Computed values

| Formula | Symmetry | Case | Functional | Remark | Result | expt. |
|---|---|---|---|---|---|---|
| HgZn5SeTe5 | Cm | neutral Zn vacancy (site 1 of 5), supercell of 36 atoms | DFT-PBEsol | - | calculated maximum gap around the Fermi energy 0.694 eV; calculated energy gap between occupied and unoccupied states 0.000 eV | - |
| BaMgLa2O5 (barium magnesium lanthanum oxide) | Immm | - | DFT (LDA) | - | calculated maximum gap around the Fermi energy 2.561 eV; calculated energy gap between occupied and unoccupied states 2.561 eV | - |
| Zn2AlNO2 | Cmc21 | - | r²SCAN0 | - | calculated maximum gap around the Fermi energy 4.324 eV; calculated energy gap between occupied and unoccupied states 4.324 eV | - |
| KCuS (potassium copper sulfide) | P63/mmc | neutral Cu vacancy, supercell of 24 atoms | RS-DDH | - | calculated maximum gap around the Fermi energy 1.600 eV; calculated energy gap between occupied and unoccupied states 0.000 eV | - |
| zincblende GaP | - | substitutional Mo on the Ga site, 1-in-16 replacement | DD-PBE0 | - | calculated maximum gap around the Fermi energy 0.484 eV; calculated energy gap between occupied and unoccupied states 0.000 eV; cell spin magnetic moment 1 Bohr magnetons; highest spin magnetic moment among all atomic sites 0.662 Bohr magnetons | undoped GaP (F-43m): band gap = 2.26 eV (approximate) |
| LiAgGa2S4 (lithium silver gallium sulfide) | I-4 | substitutional Zn on the Ag site, 1-in-4 replacement | DFT-PBEsol | - | calculated maximum gap around the Fermi energy 1.651 eV; calculated energy gap between occupied and unoccupied states 0.000 eV | - |
| chalcopyrite CuInS2 | - | - | HSEsol | - | calculated maximum gap around the Fermi energy 1.135 eV; calculated energy gap between occupied and unoccupied states 1.135 eV | band gap = 1.57 eV |
| ordered Sn0.75Ge0.25O2 | Cm | neutral O vacancy (site 5 of 8), supercell of 36 atoms | DFT-HSE06 | - | calculated maximum gap around the Fermi energy 2.491 eV; calculated energy gap between occupied and unoccupied states 2.491 eV | - |
| SrZnF4 | C2/c | - | RS-DDH | - | calculated maximum gap around the Fermi energy 10.07 eV; calculated energy gap between occupied and unoccupied states 10.07 eV | - |
| HfTiSnS6 | R3 | - | DD-PBE0 | - | calculated maximum gap around the Fermi energy 0.965 eV; calculated energy gap between occupied and unoccupied states 0.965 eV | - |
| YInO3 (yttrium indium oxide) | P63cm | - | DFT (LDA) | - | calculated maximum gap around the Fermi energy 2.127 eV; calculated energy gap between occupied and unoccupied states 2.127 eV | band gap = 3.8 eV (powder, diffuse reflectance edge) |
| Hf3PtS8 (hafnium platinum sulfide) | - | sheet | r²SCAN+D3(BJ) | - | calculated maximum gap around the Fermi energy 1.458 eV; calculated energy gap between occupied and unoccupied states 1.458 eV | - |
| SeS2 | P1 | substitutional I on the S site (site 1 of 4), doped with 6.25% iodine | GW (G0W0@HSE06) | - | calculated maximum gap around the Fermi energy 2.289 eV; calculated energy gap between occupied and unoccupied states 2.289 eV | - |
| CN5H4Cl | Cc | Te substituting for Cl, 1 in 4 | DFT-HSE06 | doubtful: it relaxed to a cell whose proportions differ from the given one's by over 8% | calculated maximum gap around the Fermi energy 1.510 eV; calculated energy gap between occupied and unoccupied states 1.510 eV; cell spin magnetic moment 1 Bohr magnetons; highest spin magnetic moment among all atomic sites 0.124 Bohr magnetons | - |
| LaScTl2Se4 | P2/m | - | DFT-r2SCAN | - | calculated maximum gap around the Fermi energy 1.185 eV; calculated energy gap between occupied and unoccupied states 1.185 eV | - |
| Cd2HgZnTe4 (cadmium mercury zinc telluride) | P-42m | substitutional In on the Hg site, 1-in-4 replacement | mBEEF | - | calculated maximum gap around the Fermi energy 0.569 eV; calculated energy gap between occupied and unoccupied states 0.000 eV | - |
| MgGeN2 | I-42d | S substituting for N, 1 in 20 | DFT-r2SCAN | - | calculated maximum gap around the Fermi energy 2.903 eV; calculated energy gap between occupied and unoccupied states 0.000 eV | MgGeN2 (Pna21): band gap = 4.28 eV (film, optical transmittance) |
| ordered Ga0.4Al0.6N | I-4m2 | substitutional Pb on the Al site (site 1 of 2), 1-in-15 replacement | DFT-HSE06 | - | calculated maximum gap around the Fermi energy 2.291 eV; calculated energy gap between occupied and unoccupied states 0.845 eV; cell spin magnetic moment 1 Bohr magnetons; highest spin magnetic moment among all atomic sites 0.155 Bohr magnetons | Ga0.4Al0.6N (alloy, P63mc): band gap = 5.0 eV (film, 10 K, band-edge photoluminescence peak) |
| ZrTiGe4O12 | C2 | neutral native Ti interstitial, supercell of 36 atoms | r²SCAN0 | - | calculated maximum gap around the Fermi energy 4.128 eV; calculated energy gap between occupied and unoccupied states 4.128 eV; cell spin magnetic moment 0.000 Bohr magnetons; highest spin magnetic moment among all atomic sites 0.738 Bohr magnetons | - |
| Ga3NPAs | P3m1 | neutral Ga vacancy (site 4 of 6), supercell of 36 atoms | HISS | - | calculated maximum gap around the Fermi energy 0.409 eV; calculated energy gap between occupied and unoccupied states 0.000 eV; highest spin magnetic moment among all atomic sites 0.852 Bohr magnetons | - |
| fluorite CaF2 | - | - | GW (G0W0@r²SCAN) | - | calculated maximum gap around the Fermi energy 10.67 eV; calculated energy gap between occupied and unoccupied states 10.67 eV | band gap = 12.0 eV |
| Pb5SnS5Se | P3m1 | - | DFT-HSE06 | - | calculated maximum gap around the Fermi energy 0.644 eV; calculated energy gap between occupied and unoccupied states 0.644 eV | - |
| 4H-ZnS | - | substitutional Re on the Zn site (site 2 of 2), 1-in-16 replacement | r²SCAN+D3(BJ)-ATM | - | calculated maximum gap around the Fermi energy 1.298 eV; calculated energy gap between occupied and unoccupied states 0.000 eV | undoped ZnS (4H, P63mc): band gap = 3.85 eV |
| CaLa2SnO6 | R-3 | - | DD-PBE0 | - | calculated maximum gap around the Fermi energy 6.220 eV; calculated energy gap between occupied and unoccupied states 6.220 eV | - |
| LaVO4 | P21/c | As substituting for O (site 1 of 4), 1 in 16 | DFT (LDA) | doubtful | calculated maximum gap around the Fermi energy 1.152 eV | undoped LaVO4 (monoclinic monazite, P21/c): band gap = 3.4 eV (powder, 300 K, diffuse reflectance) |
| Ca2MnSnSe4 (calcium manganese tin selenide) | P2/m | neutral Se vacancy (next to 3 Ca, 1 Mn and 2 Sn), supercell of 32 atoms | r²SCANh | - | calculated maximum gap around the Fermi energy 1.099 eV; calculated energy gap between occupied and unoccupied states 1.099 eV; cell spin magnetic moment 20 Bohr magnetons; highest spin magnetic moment among all atomic sites 4.684 Bohr magnetons | - |
| Cu2CdSiS4 | Pmn21 | Fe substituting for Cu, 1 in 8 | DFT-HSE06 | doubtful | calculated maximum gap around the Fermi energy 1.295 eV | undoped Cu2CdSiS4 (wurtz-stannite, Pmn21): band gap = 2.45 eV (300 K, indirect) |
| ZnTe (zinc telluride) | P-3m1 | neutral Te-on-Zn antisite defect, supercell of 36 atoms | revM06 | - | calculated maximum gap around the Fermi energy 3.214 eV; calculated energy gap between occupied and unoccupied states 3.214 eV | undoped ZnTe (F-43m): band gap = 2.28 eV (298 K) |
| Zr3WN6 (zirconium tungsten nitride) | Cmc21 | substitutional Nb on the W site, 1-in-4 replacement | DFT-HSE06 | - | calculated maximum gap around the Fermi energy 2.452 eV; calculated energy gap between occupied and unoccupied states 0.000 eV | - |
| antiperovskite Ca3SnO | Pm-3m | substitutional Ge on the Sn site, 1-in-8 replacement | DFT-HSE06 | - | calculated maximum gap around the Fermi energy 0.416 eV; calculated energy gap between occupied and unoccupied states 0.416 eV | - |
| Na2Ga2GeS6 | Fdd2 | substitutional Si on the Ge site, 1-in-4 replacement | DFT-HSE06 | - | calculated maximum gap around the Fermi energy 3.904 eV; calculated energy gap between occupied and unoccupied states 3.904 eV | undoped Na2Ga2GeS6 (orthorhombic, Fdd2): band gap = 3.1 eV |
| ferroelectric RbH2PO4 | Fdd2 | substitutional N on the O site (next to 1 H and 1 P), 1-in-16 replacement | DFT-HSE06 | doubtful: the cell isn't fully relaxed | calculated maximum gap around the Fermi energy 3.467 eV; calculated energy gap between occupied and unoccupied states 3.467 eV; cell spin magnetic moment 1 Bohr magnetons; highest spin magnetic moment among all atomic sites 0.297 Bohr magnetons | - |